At the r2SCAN level, MnSnSe$_3$ [R3] (uniaxial strain ε = -1% along [0001]) shows a magnetic moment of 0.76 μB per atom.
At the PBEsol level, Fe2S3 [R-3c] shows a lattice constant a of 5.763 Å, a lattice constant c of 13.71 Å, a density of 5.252 g/cm³, a mean distance to the nearest neighbour of 2.211 Å, a shortest distance from S to its first shell of neighbours of 2.211 Å and a longest distance from S to its first shell of neighbours of 2.234 Å. As measured, Fe2S3 (phase not stated) has a density of 4.3 g/cm³ (293 K).
According to PET-OMAD-S (machine-learned potential), TlInBi$_2$ [P4/mmm] has a formation energy of -0.01 eV per atom.
According to r2SCAN, In2AlSb3 [P3m1] has a lattice constant a of 4.546 Å, a lattice constant c of 11.15 Å, a density of 5.177 g/cm³ and a mean distance to the nearest neighbour of 2.753 Å.
At the MACE-MPA-0 (machine-learned potential) level, HfZr$_2$TiO$_8$ [I$\bar{4}$] shows a volume of 11.4 Å³ per atom.
At the LDA level, NaBiO2 [C2/m] shows an electron effective mass of 0.48 electron masses.
According to PET-OMAD-S (machine-learned potential), Ag$_3$Cu$_3$Sn$_2$ [Pm] (+0.75% (001) biaxial strain) has an energy relative to the unstrained cell of 0.401 meV/atom and a mean in-plane stress, positive in tension of 0.542 GPa.
At the PBEsol level, TiMoN$_2$ [P$\bar{3}$m1] (+1% (0001) biaxial strain) (remark: doubtful) shows a density of states within about 0.2 eV of the Fermi level of 0.287 states/eV per atom.
According to PBEsol, FeNiB [Ima2] (P = 16 GPa) has a longest distance from B to its first shell of neighbours of 2.108 Å and a change in volume of -5.312 %.
At the PBEsol level, ordered Mg$_{0.5}$Zn$_{0.5}$O [Pmc2$_1$] shows a static dielectric constant of 7.6.
At the CHGNet 0.3.0 (machine-learned potential) level, Heusler LiAg$_2$In shows a volume of 18.4 Å³ per atom. Measurements on LiAg2In (Fm-3m) find a volume of 17.72 Å³/atom (diffraction).
At the PBEsol level, selenium [Pmma] (+1.2% (100) biaxial strain) shows a calculated band gap of 0.00 eV. Experiment gives unstrained Se (phase not stated) a band gap of 1.86 eV (single crystal, indirect).
At the HSE06@PBE level, GaAl$_5$As$_6$ [Pmm2] (+1.5% (001) biaxial strain) shows a calculated band gap of 1.94 eV.
According to r2SCAN, Nb2CN [P4/mmm] (+3% uniaxial strain along [100]) has a density of states within about 0.2 eV of the Fermi level of 0.441 states/eV per atom, a mean Fermi velocity of 7.919 10⁵ m/s, an energy relative to the unstrained cell of 12.76 meV/atom and a uniaxial stress, positive in tension of 11.92 GPa.
At the PBEsol level, silica [C222$_1$] (-1.5% (100) biaxial strain) (remark: doubtful) shows a hole mass (harmonic mean over directions) of 2.496 m_e.
According to GLLB-SC, an atomically thin sheet of ordered MoS$_{1.5}$Te$_{0.5}$ (biaxial in-plane strain ε = +3%) has a hole mass (harmonic mean over directions) of 1.832 m_e.
According to PBEsol, SnWO$_5$ [Pm] (under uniaxial strain of +3.6% in the [001] direction, other dimensions fixed) (remark: doubtful) has a hole mass (harmonic mean over directions) of 2.086 m_e and an energy relative to the unstrained cell of 8.296 meV/atom.
At the r2SCAN level, R-phase bismuth ferrite (P = 8 GPa) shows a volume of 11.7 Å³ per atom. As measured, BiFeO3 (R3c) at ambient pressure has a volume of 12.48 Å³/atom (diffraction).
At the TPSS level, lithium iodide [P6$_3$mc] (+1.2% (0001) biaxial strain) shows a calculated smallest direct gap of 4.642 eV. Measurements on LiI (P63mc) find an optical gap of 6.12 eV (film, exciton spectrum).
According to PBEsol, ordered Hf$_{0.4}$Zr$_{0.6}$O$_2$ [C2/m] (+4.5% [001]/[010] shear strain) has an electron effective mass of 0.82 electron masses.
At the PBE level, WTaSe2Te2 [P3m1] (remark: doubtful: it includes the strain energy of another functional's geometry) shows a formation energy of -0.38 eV per atom.
At the PBEsol level, ZrSi$_3$C$_2$Ge$_2$ [R3m] (P = 2.5 GPa) shows a change in volume of -1.917 %.
According to PBE, CsPbClBr2 [P4/mmm] (-4.5% uniaxial strain along [100]) has an electron effective mass of 0.22 electron masses.
According to PBEsol, Hf$_3$Co$_3$Ge$_2$Si [P$\bar{6}$2m] (remark: doubtful) has a largest spin moment on one atom of 0.145 μB.
At the PBE level, Fe8Co7Pt [P4/mmm] shows a magnetic moment of 2.17 μB per atom.
According to SevenNet-l3i5 (machine-learned potential), Ta5WN6 [P-31m] has a formation energy of -0.82 eV per atom.
According to r2SCAN, alpha-Zr [P63/mmc] (+2% uniaxial strain along [11-20]) has a volume of 23.7 Å³ per atom. Experimentally, unstrained Zr (P63/mmc) has a volume of 23.28 Å³/atom (diffraction).
According to r2SCAN+D3(BJ), CaFCl [P4/nmm] (-1.5% (001) biaxial strain) has a calculated smallest direct gap of 6.233 eV.
At the PBEsol level, fergusonite lanthanum niobate (+0.5% (010) biaxial strain) shows a volume of 13.7 Å³ per atom. Experiment gives unstrained LaNbO4 (C2/c) a volume of 13.95 Å³/atom (diffraction).
At the GFN1-xTB (tight binding) level, 51R-silicon carbide shows a calculated smallest direct gap of 2.977 eV. As measured, SiC (3C, F-43m) has a smallest direct gap of 6.0 eV (298 K).
According to PBEsol, MnPtAs [F$\bar{4}$3m] (antiferromagnetic order between adjacent (001) planes) has a density of 10.31 g/cm³ and a mean distance to the nearest neighbour of 2.572 Å.
At the PW91 level, cubic tin monophosphide shows a volume of 21.8 Å³ per atom.